Simulation summary

Crystal; Space group; System; Method; Remark; Result; experiment
Al4N2AsSb; Pmm2, #25; -; r2SCAN; -; "lattice constant b 7.315 Å; lattice constant c 5.393 Å"; -
Pu; Fddd, #70; under biaxial strain of +3.6% in the (010) plane; r2SCAN; -; "lattice constant b 5.393 Å; density 22.58 g/cm³; mean distance to the nearest neighbour 2.419 Å; shortest distance from Pu to its first shell of neighbours 2.419 Å; longest distance from Pu to its first shell of neighbours 2.419 Å; strain normal to the (010) plane -3.263 %"; unstrained Pu (γ, face-centered orthorhombic, Fddd): density = 17.14 g/cm³
C8H10; Pbca, #61; -; HSE06+D3; -; "lattice constant b 16.57 Å; density 1.046 g/cm³; mean distance to the nearest neighbour 1.100 Å; shortest distance from C to its first shell of neighbours 1.066 Å; longest distance from C to its first shell of neighbours 1.202 Å"; a = 5.953, b = 16.743, c = 7.059 Å (150 K, diffraction, on the paper's own axes)
C6H5NO2; P-1, #2; at 2 GPa; HSE06+D3; doubtful: two programs disagree under rVV10; "lattice constant b 6.853 Å; lattice constant c 7.111 Å; longest distance from C to its first shell of neighbours 1.491 Å"; -
C28H22O2S4; P2_1/c, #14; at 0.5 GPa; r²SCAN+D3(BJ); doubtful: two programs disagree under rVV10; lattice constant b 5.430 Å; C28H22O2S4 (P21/c): a = 10.771, b = 5.514, c = 20.877 Å (single crystal, 293 K, single-crystal X-ray diffraction, on the paper's own axes)
ordered In0.625Ga0.375S; Pm, #6; -; PBEsol; -; "lattice constant b 3.823 Å; lattice constant c 20.65 Å; density 4.982 g/cm³; mean distance to the nearest neighbour 2.439 Å; β of the conventional cell 90.21 °"; -
C3H9Br2IS; C2/c; at 2 GPa; HSE06; doubtful: two programs disagree under PBEsol; lattice constant b 9.442 Å; C3H9Br2IS (C2/c): a = 15.057, b = 9.757, c = 14.982 Å (single crystal, 293 K, single-crystal X-ray diffraction, on the paper's own axes)
HfIrAu; Cmcm, #63; -; r2SCAN; doubtful; lattice constant b 8.896 Å; -